SevenNet-l3i5 (machine-learned potential) predicts that Ba1 Br2 Pb2 Sr1 in R-3m, rhombohedral (SL with (m, n) = (2, 2)) has a volume of 38 Å³ per atom. r²SCAN gives CoInSn in P4/nbm (2 + 2 superlattice) a volume of 18 Å³ per atom. HSE06 gives Ga1 Ni1 Pd1 Pt1 in Pmmm, orthorhombic a volume of 14 Å³ per atom. MACE-MPA-0 (machine-learned potential) gives Cr1 Pt2 V1 in P4/mmm, tetragonal (SL with (m, n) = (4, 4)) a volume of 14 Å³ per atom. mBEEF predicts that rock-salt ZrC in Fm-3m, cubic has a volume of 13 Å³ per atom. Measurements on it find a volume of 12.98 Å³/atom (298 K, diffraction). r²SCAN gives B1 C1 Ga2 Hf4 in R3m, rhombohedral (SL with (m, n) = (2, 2)) a volume of 17 Å³ per atom. r²SCAN gives Ag2 Al1 Ba1 in Cmcm, orthorhombic a volume of 26 Å³ per atom. LDA gives C15 ZrV2 in Fd-3m a volume of 15 Å³ per atom. As measured, it has a volume of 17.23 Å³/atom (diffraction). GGA-PBEsol gives S3 Ta1 Te1 in Ama2, orthorhombic a volume of 25 Å³ per atom. MEAM (force field) gives Co1 Fe1 Mn1 in Cmme, orthorhombic (SL with (m, n) = (2, 2)) a volume of 12 Å³ per atom. PBEsol+U gives As1 P1 Pd1 Y1 in P4/nmm, tetragonal a volume of 18 Å³ per atom. GGA-PBEsol predicts that Pd2 S1 in P6_3/mmc, hexagonal has a volume of 15 Å³ per atom. GGA-PBEsol gives O4 Ru1 W1 in P-42_1m, tetragonal (SL with (m, n) = (2, 2)) a volume of 11 Å³ per atom. r²SCAN gives Co1 Mn1 Zn2 in P4/mmm, tetragonal a volume of 13 Å³ per atom. HSE06 gives O4 Ti1 Zr1 in Pmmm, orthorhombic (SL with (m, n) = (1, 1)) a volume of 12 Å³ per atom. SevenNet-l3i5 (machine-learned potential) gives NbRu in P4/mmm a volume of 16 Å³ per atom. As measured, NbRu (P4/mmm) has a volume of 15.88 Å³/atom (diffraction). HSE06 gives marcasite-type RuN2 a volume of 9 Å³ per atom. GGA-PBEsol predicts that Li1 Ru1 Sc2 in Fm-3m, cubic has a volume of 17 Å³ per atom. GGA-PBEsol gives Cd1 Cr2 Hf4 Zn1 in Pmmm, orthorhombic (SL with (m, n) = (1, 1)) a volume of 18 Å³ per atom. rVV10 predicts that Co1 Ni3 S4 in P-43m, cubic has a volume of 17 Å³ per atom. PET-OMAD-S (machine-learned potential) predicts that Ga1 Li2 Rh1 in P2_1/m, monoclinic has a volume of 14 Å³ per atom. When Ga1 Li2 Rh1 (F-43m) is measured, the volume is 13.72 Å³/atom (diffraction). GGA-PBEsol gives As1 P1 Sb1 Y3 in Pmmn, orthorhombic (SL with (m, n) = (2, 2)) a volume of 25 Å³ per atom. GGA-PBEsol gives Bi2 Ge1 Hf3 Zr3 in P3, trigonal (SL with (m, n) = (2, 2)) a volume of 22 Å³ per atom. r²SCAN predicts that Ni2 Rh4 Ta1 W1 in Amm2, orthorhombic (SL with (m, n) = (3, 3)) has a volume of 14 Å³ per atom. r²SCAN gives SrCaVO3 in P2/c (2 + 2 superlattice) (remark: not the ground state) a volume of 13 Å³ per atom. SevenNet-0 (machine-learned potential) gives Co1 Ir1 Li1 Si1 in R-3m, rhombohedral (SL with (m, n) = (2, 2)) a volume of 12 Å³ per atom. r²SCAN gives Co2 Si2 Zr1 in I4/mmm, tetragonal a volume of 13 Å³ per atom. r²SCAN predicts that Au2 Ba2 Cd1 Mg4 Zn1 in P4mm, tetragonal (SL with (m, n) = (1, 1)) has a volume of 26 Å³ per atom. SevenNet-0 (machine-learned potential) predicts that Ge1 O4 Ti1 in P-42_1m, tetragonal (SL with (m, n) = (2, 2)) has a volume of 10 Å³ per atom. LDA predicts that TaOF2 in P4/mmm has a volume of 15 Å³ per atom. GGA-PBEsol gives In2 La1 Rh1 in Cmcm, orthorhombic a volume of 22 Å³ per atom. When it is measured, the volume is 22.85 Å³/atom (diffraction). HSE06 predicts that Ca1 Cd1 O6 Si2 in P4/mmm, tetragonal (SL with (m, n) = (1, 1)) has a volume of 9 Å³ per atom.